DFT results

PBE run on BiRuO₃ (R3c), +1.6% biaxial strain parallel to (0001) finished: a = 5.889 angstrom, c = 12.48 angstrom, calculated density = 9.516 g/cc, average nearest-neighbour interatomic distance = 2.145 angstrom, shortest O–neighbor distance in the first coordination shell = 2.080 angstrom, longest O bond length in the first coordination shell = 2.097 angstrom
PBEsol run on rutile germania (P4₂/mnm) finished: lowest optical phonon frequency at Γ (imaginary shown as negative) = 151.2 cm^-1, relative permittivity ε_r (electronic contribution, averaged over directions) = 4.404, long-wavelength refractive index n_∞ averaged over polarisation directions = 2.099 [expt.: electronic permittivity = 4.1 (in the basal plane), refractive index = 2.05 (tetragonal, rutile)]
HSE06@PBE run on Pb2BiTaO6 (Amm2), +1% biaxial strain in the (001) plane, other dimensions held (remark: doubtful: the step to a band edge, which was taken from another method's bands, may not hold here) finished: computed lowest direct bandgap = 2.929 eV
PBEsol run on CrPtO₂ (C2/m), -2% biaxial strain parallel to (010) finished: energy relative to the unstrained structure = 13.35 meV per atom, average of the two in-plane principal stresses (tension taken as positive) = -9.948 GPa
RPBE run on InLiO (P4/mmm) finished: density of states within about 0.2 eV of the Fermi energy = 0.168 states/eV per atom, average electron speed at the Fermi level = 7.271 10⁵ m/s
PBEsol run on TiAl (titanium aluminide) (P4/nmm), -1% uniaxial strain parallel to [100] (remark: without LO-TO splitting) finished: highest phonon wavenumber at q = 0 (without LO–TO splitting) = 280 cm^-1
AM05 run on ordered PbS₀.₅Se₀.₅ (P4̄m2) finished: volume = 37.7 Å3/atom
r²SCAN run on ordered YCI₀.₅Br₀.₅, two-dimensional (2D) nanosheet (remark: doubtful) finished: work function φ = 4.54 eV
r2SCAN+D3(BJ)-ATM run on InGaS₃ (R32) finished: computed electronic band gap = 0.98 eV [expt.: InGaS3 (P61): band gap = 2.73 eV (imaging spectroscopic ellipsometry)]
PBE run on PbSnPBi (R3m), 4 GPa finished: density of states within about 0.2 eV of the Fermi energy = 0.356 states/eV per atom
Stillinger-Weber (force field) run on ordered Cd₀.₅Zn₀.₅S (Pmn2₁) finished: volume = 22.2 Å3/atom
PBE run on Fe2PtCo (Pmmm) finished: net spin moment = 1.90 μB per atom
SevenNet-l3i5 (machine-learned potential) run on Sn (tin) (Pm3̄m), Pm-3m starting model finished: volume = 29.5 Å3/atom [expt.: Sn (I41/amd): volume = 27.06 Å³/atom (298 K, diffraction)]
rSCAN run on PtNi₂IrGe₂Si₂ (Pm) finished: density of states within about 0.2 eV of the Fermi energy = 0.240 states/eV per atom
SevenNet-l3i5 (machine-learned potential) run on Ni2AgCuSn4 (P2/m) finished: shear modulus (VRH average) = 21.55 GPa, Hill-averaged Young's modulus = 59.08 GPa
GW (G0W0@PBE) run on wurtzite aluminum nitride, +0.8% uniaxial strain parallel to [0001] finished: computed lowest direct bandgap = 5.535 eV [expt.: unstrained AlN (2H, P63mc): band gap = 6.2 eV (300 K)]
PBE run on ordered W₀.₅Mo₀.₅ (Cmmm), -1.5% biaxial strain parallel to (010) (remark: without LO-TO splitting) finished: highest phonon wavenumber at q = 0 (without LO–TO splitting) = 254 cm^-1
PBEsol run on Ni3O4 (Fd-3m), at 8 GPa finished: density of states within about 0.4 eV of the Fermi energy = 0.504 states/eV per atom
MS2 run on KAlF₄ (potassium tetrafluoroaluminate) (Cmmm) (remark: doubtful: it includes the strain energy of another functional's geometry) finished: ΔE_f = -3.16 eV per atom
GW (G0W0@PBE) run on zinc-blende SiGe (F-43m), -1.5% biaxial strain in the (001) plane finished: computed electronic band gap = 0.86 eV [expt.: Si0.5Ge0.5 (alloy, amorphous): optical gap = 1.45 eV (film, hydrogenated a-Si,Ge:H, about 50 at.% Ge, glow discharge, Tauc plot)]
SCAN run on La₄LuSc₃O₁₂ (P1̄), +2% uniaxial strain parallel to [001] finished: computed lowest direct bandgap = 4.411 eV
PBEsol run on ordered Mg₀.₂Zn₀.₈S₀.₂Se₀.₈ (Imm2) finished: hole effective mass m_h* harmonically averaged over directions = 0.305 m_0
PBE run on InGaN2 (P3m1) finished: calculated density = 6.345 g/cc, average nearest-neighbour interatomic distance = 2.017 angstrom, a = 3.398 angstrom, c = 5.562 angstrom, mean Ga-site bond distance (CN = 4) = 2.025 angstrom
PET-OMAD-S (machine-learned potential) run on RuPdIr₂Si₈ (P2/m), 2.5 GPa finished: volume = 15.0 Å3/atom